formula, symmetry, case, measured, functional, remark, result
MgGeAsP, I212121, -, -, LDA, -, longitudinal speed of sound in a polycrystal 5.287 km/s; transverse speed of sound in a polycrystal 2.777 km/s; elastic Debye temperature 326.9 K
YLuCo4Ge4, Cmmm, -, -, r2SCAN, -, density 8.592 g/cm³; mean distance to the nearest neighbour 2.453 Å; lattice constant a 5.519 Å; lattice constant b 10.03 Å; lattice constant c 5.518 Å; mean distance from Y to its 16 nearest neighbours 3.110 Å
TaVIr2O8, Immm, -1% biaxial strain in the (001) plane, -, HSE06, doubtful, "energy relative to the unstrained cell 5.056 meV/atom; mean in-plane stress, positive in tension -7.752 GPa"
LaRh2B2O, I4/mmm, +3% shear strain between [110] and [001], -, vdW-DF3-opt1, -, density of states within about 0.2 eV of the Fermi level 0.353 states/eV per atom; energy relative to the unstrained cell 3.277 meV/atom; shear stress 2.785 GPa
Ag2HgSiTeSe3, Pmn21, -, -, r2SCANh+SOC, -, volume 26.9 Å³ per atom
CaCd2Zn2Te5, R3m, -, -, PBEsol, -, electron effective mass 0.09 electron masses
CdPbGe2P4, I-4, -, -, HSEsol, -, theoretical band gap 0.00 eV
PtIr2Cu3, P-6m2, -, -, LDA, without LO-TO splitting, highest zone-center phonon 256 cm⁻¹
RbCsS, P4/nmm, -, -, rMGGAC, -, electron effective mass 0.42 electron masses
Ta4Ru3Al, P4/mmm, -, -, SCAN+rVV10, -, theoretical band gap 0.00 eV
Sr4SeS3, Pm-3m, -, -, WC, -, formation energy -2.33 eV per atom
Ta2Co, I4/mcm, -, volume = 15.49 Å³/atom (diffraction), r2SCAN+SOC, -, volume 15.3 Å³ per atom